Crystal & Space group & System & Method & Remark & Calculated minimum vertical band gap [eV] & expt. \\
\hline
ZrAl2BaO6 & R32, no. 155 & under an applied pressure of 4 GPa & HSE06@PBE & - & 5.033 & - \\
NbKO2S & P4mm, no. 99 & - & PW91 & - & 1.711 & - \\
pseudobrookite TiFe2O5 & - & ε_biax = +3% in the (100) plane & DFT-PBEsol & doubtful & 0.594 & unstrained TiFe2O5 (alloy, Cmcm): smallest direct gap = 2.16 eV (diffuse reflectance) \\
Cd4MgTe5 & I-4m2, no. 119 & - & DFT-PBE & - & 1.155 & - \\
ZnMgSi2O6 & R3, no. 146 & under uniaxial strain of -3.6% in the [11-20] direction & DFT-HSE06 & - & 6.817 & - \\
cubic perovskite CdCsF3 & Pm-3m, no. 221 & under +1.2% shear between [001] and [110] & DFT (LDA) & - & 3.839 & - \\
WZnO4 & - & 2D slab, strained +2% along both in-plane axes & DFT-HSE06 & - & 5.104 & - \\
CdBa3P2O & P4/mmm, no. 123 & in the unit cell of Ba3ZnP2O & PBE0 & - & 2.103 & - \\
GaBi5Se4Te5 & P3m1, no. 156 & - & DFT (LDA) & doubtful: the gap is so narrow that the bands may be crossed or inverted & 0.461 & - \\
AlB2N3 & P6_3mc, no. 186 & ε_biax = +1% in the (0001) plane & DFT-PBEsol & - & 5.023 & - \\
Ge7Si & Pmm2 & +3% biaxial strain in the (100) plane, other dimensions held & DFT-HSE06 & - & 0.334 & - \\
WMoS2Se2 & Cm & +3.6% uniaxial strain along [001] & DFT (LDA) & - & 1.320 & WMoS2Se2 (alloy, P63/mmc): optical gap = 1.74 eV (nanostructure, UV-Vis absorbance) \\
Si2CGe & Cm, no. 8 & - & GFN1-xTB (tight binding) & doubtful: the gap is so narrow that the bands may be crossed or inverted & 0.176 & - \\
Al3GaO6 & R-3, no. 148 & under uniaxial strain of +2% in the [11-20] direction & PBE0@PBE & - & 6.942 & Al3GaO6 (alloy, R-3c): band gap = 7.88 eV (film, XPS energy-loss onset) \\
GeSi3 & R3m, no. 160 & - & DFT-PBE & - & 1.036 & - \\
B-Nb2O5 & C2/c & - & DFT-PBEsol & - & 2.547 & Nb2O5 (orthorhombic, Pbam): band gap = 3.5 eV \\
SnScSbTe4 & - & 2D slab & DFT-HSE06 & - & 0.730 & - \\
wurtzite AlN & P63mc & - & PBEsol+D3 & - & 4.285 & band gap = 5.9 eV (hexagonal, 293 K) \\
AlInSb2 & P-4m2 & - & HSE06@PBE & - & 1.343 & - \\
In2GaAlAs4 & Cm & +4.5% shear strain between [100] and [010] & GLLB-SC & - & 0.381 & - \\
InPbI3 & Cmcm & - & DFT-HSE06 & - & 2.315 & - \\
YSc4AlN6 & Cm & - & DFT-PBEsol & doubtful: the gap is so narrow that the bands may be crossed or inverted & 0.316 & - \\
Ti3ZrO8 & P2, no. 3 & under uniaxial strain of -1.6% in the [001] direction & HSE03 & - & 4.204 & - \\
CuAu-ordered GaInP2 & - & ε_biax = +3% in the (001) plane & HSE06@PBE & - & 1.202 & unstrained Ga0.5In0.5P (alloy, F-43m): band gap = 1.85 eV (direct) \\
spinel CdIn2O4 & Fd-3m & - & DFT (LDA) & - & 0.804 & - \\
α-Si3N4 & - & - & HSEsol & - & 6.065 & optical gap = 5.6 eV (powder, diffuse reflectance edge) \\
antifluorite K2S & - & - & GW (G0W0@PBE) & - & 4.497 & - \\
Ga2Al2P3As & Cm & - & HSE06@PBE & - & 1.987 & - \\
AlGaInN3 & Cm, no. 8 & ε_biax = -1.5% in the (001) plane & HSE06@PBE & - & 2.390 & - \\
SnS2 & - & 2D slab & HSE06@PBE & - & 2.721 & - \\
Au2K3Rb3O2 & P-4m2, no. 115 & +2.4% strain along the [110] axis, no transverse cell relaxation & DFT-PBE & - & 0.276 & - \\
SiCO4 & C2 & - & HSE06@PBE & - & 6.944 & - \\